First-principles data

Q: What does r²SCAN give for orthorhombic Mn4Li2KRbAs4 (space group Pmma, No. 51)?
A: The atomic volume is 22.0 Å3/atom.

Q: What does r²SCAN give for the (001) surface of AgNb3Se6 (space group Cmc21)?
A: The surface energy σ is 0.30 J/m².

Q: What does r²SCAN+U give for Bi24Cu7MnO48 (space group C2)?
A: The shear modulus G is 25 GPa and the Young's modulus is 62 GPa.

Q: What does HSE06 give for monoclinic W3Zn3La4O18 (space group C2, No. 5)?
A: The atomic volume is 13.2 Å3/atom.

Q: What does r²SCAN+rVV10 give for the (210) surface of LiRuRhSn (space group F-43m)?
A: The WF is 4.25 eV.

Q: What does r²SCAN give for orthorhombic In2Mg4N (space group Cmmm, No. 65)?
A: The ΔE_f is -0.39 eV per atom.

Q: What does r²SCAN give for rhombohedral AlNdO3?
A: The atomic volume is 10.6 Å3/atom.
Experimentally, AlNdO3 (R-3c) has a volume of 10.69 Å³/atom (diffraction).

Task: estimate the r²SCAN+rVV10 result for hexagonal CuRbTe (space group P6_3/mmc, No. 194).
Answer: ρ 5.07 g cm⁻³, E_hull (compound itself excluded from the hull) 11 meV atom⁻¹ and E_coh 3.17 eV per atom

Task: estimate the r²SCAN result for ScZr2C2N (space group Immm).
Answer: shear modulus G 167 GPa and Young's modulus 400 GPa

Task: estimate the r²SCAN+rVV10 result for a (11-20)-oriented surface of rhombohedral Mg2Ca7Sb2Te6 (space group R-3m, No. 166).
Answer: surface energy σ 0.56 J/m²

Q: What does r²SCAN give for triclinic WTa11La6CsO40 (space group P-1, No. 2)?
A: The atomic volume is 17.0 Å3/atom.

Task: estimate the r²SCAN result for tetragonal CaThAsO8P (space group I-4m2, No. 119).
Answer: atomic volume 13.5 Å3/atom

Q: What does r²SCAN+rVV10 give for a (3-1-21)-oriented surface of rhombohedral YPb6Te7 (space group R-3, No. 148)?
A: The surface energy σ is 0.36 J/m².

Q: What does r²SCAN give for a (010)-oriented surface of orthorhombic SnOs2Si3 (space group C222_1, No. 20)?
A: The surface energy σ is 1.50 J/m².

Task: estimate the r²SCAN+rVV10 result for orthorhombic AuCsC8 (space group Pmmm, No. 47).
Answer: ρ 4.91 g cm⁻³, E_coh 6.63 eV per atom and density of states at the Fermi level 0.04 per eV per atom

Task: estimate the a learned potential, on a structure that the potential relaxed and DFT didn't result for trigonal SnGaInTa4C2 (space group P3m1, No. 156).
Answer: equilibrium volume V_0 from ML force field relaxation only (no DFT relaxation) 15.83 Å3/atom, energy of formation ΔE_f from a machine-learned interatomic potential at the geometry optimized with that potential rather than DFT -0.488 eV per atom and MLP-predicted formation energy with respect to competing phases for a structure relaxed by the MLP only, without DFT 29 meV atom⁻¹

Task: estimate the r²SCAN result for rhombohedral Y2O3 (space group R-3c, No. 167).
Answer: magnetic moment 0.00 μB per atom

Q: What does r²SCAN give for a (103)-oriented surface of tetragonal LiSi2BO6 (space group I-42d, No. 122) (remark: may be polar)?
A: The surface energy σ is 1.36 J/m².

Task: estimate the r²SCAN result for Sn2Ir3O10 (space group Cmmm).
Answer: shear modulus G 101 GPa and Young's modulus 268 GPa

Task: estimate the r²SCAN+rVV10 result for pyrite-type SiN2.
Answer: magnetic moment 0.00 μB per atom

Task: estimate the r²SCAN result for hexagonal Ta3AlN4 (space group P6_3/mmc, No. 194).
Answer: ρ 12.87 g cm⁻³, E_hull (compound itself excluded from the hull) 65 meV atom⁻¹, E_coh 7.19 eV per atom and density of states at the Fermi level 0.01 per eV per atom

Task: estimate the r²SCAN result for MoSn15Ge31Si16N (space group P1).
Answer: ΔE_f 0.08 eV per atom

Q: What does r²SCAN give for tetragonal Cu3Ca2Ba2O8 (space group I4/mmm, No. 139)?
A: The bulk modulus B is 115 GPa.

Q: What does r²SCAN give for BaIrZn3 (space group Imma)?
A: The calculated energy band gap is 0.00 eV.